Calculated properties

With r2SCAN meta-GGA, we obtain for KNb2O5 (Pnma) a largest atomic magnetic moment of 0.19 μ_B, a saturation magnetization of 0.00 T and an E(lowest non-FM order) − E(FM) of -20 meV per magnetic atom.
With r2SCANh, we obtain for rhombohedral Zn16Ti15WO48 (#146) (remark: the magnetic order is undecided) a largest atomic magnetic moment of 0.65 μ_B and a saturation magnetization of 0.03 T.
Calculations on triclinic PbBi22TcAs8Se24 (#1) with r2SCAN+rVV10 yield a largest atomic magnetic moment of 1.97 μ_B, a saturation magnetization of 0.00 T and an E(lowest non-FM order) − E(FM) of -2 meV per magnetic atom.
Calculations on triclinic Ni2Pt3 (#2) with r2SCAN meta-GGA yield a largest atomic magnetic moment of 1.11 μ_B, a saturation magnetization of 0.00 T, an absolute value of the spin polarization at EF of 0.00 % and an E(lowest non-FM order) − E(FM) of -5 meV per magnetic atom.
With r2SCAN+U, we obtain for monoclinic CaLaCe2Al3SiO12 (#15) (remark: the magnetic order is undecided) a largest atomic magnetic moment of 0.95 μ_B, a saturation magnetization of 0.11 T and an E(lowest non-FM order) − E(FM) of 0.0 meV per magnetic atom.
Calculations on orthorhombic Co5Pt4 (#63) with r2SCAN meta-GGA yield a largest atomic magnetic moment of 2.15 μ_B and an E(lowest non-FM order) − E(FM) of 116 meV per magnetic atom.
With r2SCAN+rVV10, we obtain for CsBa6ScRu4O18 (P-3m1) a largest atomic magnetic moment of 1.44 μ_B, a saturation magnetization of 0.00 T and an E(lowest non-FM order) − E(FM) of -66.6 meV per magnetic atom.
With r2SCAN+rVV10, we obtain for orthorhombic CsTi15AlSn4Bi4 (#38) (remark: the magnetic order is undecided) a largest atomic magnetic moment of 0.67 μ_B, a saturation magnetization of 0.03 T and an absolute value of the spin polarization at EF of 21 %.
Calculations on Sc3TaC3 (C2/m) with r2SCAN+rVV10 (remark: the magnetic order is undecided) yield a largest atomic magnetic moment of 0.04 μ_B, a saturation magnetization of 0.06 T and an absolute value of the spin polarization at EF of 48 %.
Calculations on ThFeAl (P-62m) with r2SCAN meta-GGA yield a largest atomic magnetic moment of 2.39 μ_B, a saturation magnetization of 0.00 T, an absolute value of the spin polarization at EF of 0.00 % and an E(lowest non-FM order) − E(FM) of -94 meV per magnetic atom.
With r2SCAN meta-GGA, we obtain for MgCu2-type ScFe2 a largest atomic magnetic moment of 2.45 μ_B, a saturation magnetization of 0.89 T, an absolute value of the spin polarization at EF of 29 % and an E(lowest non-FM order) − E(FM) of 148 meV per magnetic atom. Measurements on ScFe2 (P63/mmc) find a saturation moment per atom of 0.7733 μB (powder, 4 K, magnetometry).
Calculations on rhombohedral Hf2CrCo3 (#166) with r2SCAN meta-GGA yield a largest atomic magnetic moment of 2.22 μ_B, a saturation magnetization of 0.73 T, an absolute value of the spin polarization at EF of 6 % and an E(lowest non-FM order) − E(FM) of 24 meV per magnetic atom.
With r2SCAN meta-GGA, we obtain for rhombohedral AgNiAlBr6 (#146) (remark: the magnetic order is undecided) a largest atomic magnetic moment of 1.55 μ_B, a saturation magnetization of 0.10 T and an E(lowest non-FM order) − E(FM) of 0.0 meV per magnetic atom.
Calculations on rhombohedral BaPb7Zr7TcO24 (#146) with r2SCAN meta-GGA (remark: the magnetic order is undecided) yield a largest atomic magnetic moment of 1.70 μ_B and a saturation magnetization of 0.06 T.
Calculations on monoclinic Ca3LaGdTh3Br24 (#6) with r2SCAN+rVV10 (remark: the magnetic order is undecided) yield a largest atomic magnetic moment of 6.98 μ_B, a saturation magnetization of 0.09 T and an E(lowest non-FM order) − E(FM) of -1 meV per magnetic atom.
Calculations on trigonal CrRhTe2 (#164) with r2SCAN meta-GGA yield a largest atomic magnetic moment of 3.73 μ_B, a saturation magnetization of 0.00 T, an absolute value of the spin polarization at EF of 0.00 % and an E(lowest non-FM order) − E(FM) of -13 meV per magnetic atom.